Simulation summary

Crystal	Space group	Case	Functional	Remark	Result	observed
Pb2GeSn	P3m1	-	HSE06 hybrid DFT	-	DOS within ~0.2 eV of EF 0.112 states/eV per atom	-
CuPt3Mo4	Cmm2	lattice parameters set to Mo4Pt3Ag values	vdW-DF-cx	-	DOS within ~0.2 eV of EF 0.684 states/eV per atom	-
InLaSi2	P-3m1	-	AM05	-	DOS within ~0.2 eV of EF 0.304 states/eV per atom	-
SnMgPd	F-43m	-	r2SCAN meta-GGA	-	DOS within ~0.2 eV of EF 0.413 states/eV per atom; mean Fermi velocity ⟨vF⟩ 10.30 10⁵ m/s	-
Pd5Ni	Cmmm	-	v2-sregTM	-	DOS within ~0.2 eV of EF 1.425 states/eV per atom; spin polarization near the Fermi level -51.20 %; highest spin magnetic moment among all atomic sites 1.026 μB	-
Ta3Nb5Au2	Amm2	at 8 GPa	r2SCAN+D3(BJ)-ATM+SOC	-	DOS within ~0.2 eV of EF 0.841 states/eV per atom	-
CuRhMo2	Pmmm	-	DFT-LDA	-	DOS within ~0.2 eV of EF 0.672 states/eV per atom; mean Fermi velocity ⟨vF⟩ 4.541 10⁵ m/s	-
AlCuLaSi2	I-4m2	-	v2-sregTM	-	DOS within ~0.2 eV of EF 0.416 states/eV per atom	-
RhLa2	R-3m	-	HSE06 hybrid DFT	doubtful: it relaxed to a cell whose proportions differ from the given one's by over 8%	DOS within ~0.2 eV of EF 0.894 states/eV per atom; mean Fermi velocity ⟨vF⟩ 3.743 10⁵ m/s	-
MgCu5	P-62m	-	r2SCAN meta-GGA	-	DOS within ~0.2 eV of EF 0.287 states/eV per atom; intraband plasma frequency ωp (isotropic average) 8.101 eV; in-plane Drude plasma frequency 7.589 eV; bare c-axis plasma frequency ωp,c 9.038 eV; orientation-averaged ρλ product 8.017 10⁻¹⁶ Ω m²; (ρλ)_ab 8.917 10⁻¹⁶ Ω m²	-
HfRuIrSi2	I-4m2	-	HISS	-	DOS within ~0.2 eV of EF 0.285 states/eV per atom; arithmetic mean of the Voigt and Reuss shear moduli 120.2 GPa; polycrystalline Young's modulus (Hill) 308.4 GPa; elastic modulus C11 389.9 GPa; elastic modulus C12 166.9 GPa; elastic modulus C13 149.9 GPa	-
Sc4S	R-3m	2 GPa	HISS	-	DOS within ~0.2 eV of EF 1.000 states/eV per atom	-
Sn2Cd3ZnSr2Si2	C2	-	DFT (PBEsol)	-	DOS within ~0.2 eV of EF 0.286 states/eV per atom	-
Sn2Ir2Mg	P-3m1	(11-20) biaxial strain, ε = -1.5%	HSE06 hybrid DFT	-	DOS within ~0.2 eV of EF 0.319 states/eV per atom; E_strained − E_unstrained 7.518 meV atom⁻¹; mean in-plane stress σ∥ (positive = tensile) -4.474 GPa	-
Au2YSi2	I4/mmm	applied [110]–[001] shear of +2.25%	r2SCAN+SOC	-	DOS within ~0.2 eV of EF 0.231 states/eV per atom; E_strained − E_unstrained 1.928 meV atom⁻¹; shear stress τ 1.492 GPa	-
Pd3TeSe5	R3	-	r2SCAN+rVV10	-	DOS within ~0.2 eV of EF 0.401 states/eV per atom	-
GaCuNiRu	F-43m	-	HISS	-	DOS within ~0.2 eV of EF 0.536 states/eV per atom; mean Fermi velocity ⟨vF⟩ 6.061 10⁵ m/s; arithmetic mean of the Voigt and Reuss shear moduli 83.14 GPa; polycrystalline Young's modulus (Hill) 220.4 GPa; elastic modulus C11 268.6 GPa; elastic modulus C12 180.8 GPa	-
In2Hg2Sr	I4/mmm	-	MS-PBEl	-	DOS within ~0.2 eV of EF 0.364 states/eV per atom	-
PtAu7	Fm-3m	-	HSE06 hybrid DFT	-	DOS within ~0.2 eV of EF 0.214 states/eV per atom	-
Ga2TeSe	R-3m	applied [11-20]–[1-100] shear of +3%	r2SCAN meta-GGA	-	DOS within ~0.2 eV of EF 0.405 states/eV per atom; mean Fermi velocity ⟨vF⟩ 9.307 10⁵ m/s; E_strained − E_unstrained 1.903 meV atom⁻¹; shear stress τ 0.790 GPa	-
TiZn	P4/nmm	-	r2SCAN meta-GGA	doubtful	DOS within ~0.2 eV of EF 0.820 states/eV per atom; mean Fermi velocity ⟨vF⟩ 2.755 10⁵ m/s	-
NiLa	R-3m	-	SCAN	-	DOS within ~0.2 eV of EF 1.146 states/eV per atom; mean Fermi velocity ⟨vF⟩ 2.621 10⁵ m/s	-
Pd2NiGa	P4/mmm	-	HSE06 hybrid DFT	-	DOS within ~0.2 eV of EF 0.430 states/eV per atom; spin polarization near the Fermi level -52.86 %; arithmetic mean of the Voigt and Reuss shear moduli 68.54 GPa; polycrystalline Young's modulus (Hill) 180.6 GPa; elastic modulus C11 243.6 GPa; elastic modulus C12 124.8 GPa	-
In2AlBi3	Cm	-	HSE12s+SOC	-	DOS within ~0.2 eV of EF 0.410 states/eV per atom	-
Sn5Si2C	P3m1	4 GPa	optB86b-vdW	-	DOS within ~0.2 eV of EF 0.277 states/eV per atom	-
CuNi2PdSc4	R-3m	-	r2SCAN+rVV10	-	DOS within ~0.2 eV of EF 0.610 states/eV per atom	-
InRh2Ti	Fm-3m	-	r2SCAN meta-GGA	-	DOS within ~0.2 eV of EF 0.858 states/eV per atom; mean Fermi velocity ⟨vF⟩ 2.706 10⁵ m/s	-
PbTi2	P63/mmc	-	r2SCAN meta-GGA	doubtful: the average over energy may be far from the value at the Fermi level itself, and can even change the other way	DOS within ~0.2 eV of EF 0.628 states/eV per atom	-
CuCaF6	R-3	(0001) biaxial strain, ε = -0.8%	DFT (PBEsol)	doubtful: the average over energy may be far from the value at the Fermi level itself, and can even change the other way	DOS within ~0.2 eV of EF 0.656 states/eV per atom	-
CuAl2-type iron digermanide	-	-	r2SCAN meta-GGA	-	DOS within ~0.2 eV of EF 0.392 states/eV per atom; spin polarization near the Fermi level -9.74 %; highest spin magnetic moment among all atomic sites 2.006 μB	ordered moment 1.2 μB (for Fe)
AgAuSe2	C2/m	-	r2SCAN+SOC	-	DOS within ~0.2 eV of EF 0.120 states/eV per atom	-
Cu2STe	P-4m2	+2.4% (100) biaxial strain, out-of-plane dimension fixed	r2SCAN-L	-	DOS within ~0.2 eV of EF 0.720 states/eV per atom; mean Fermi velocity ⟨vF⟩ 4.125 10⁵ m/s; E_strained − E_unstrained 12.11 meV atom⁻¹; mean in-plane stress σ∥ (positive = tensile) 3.365 GPa	-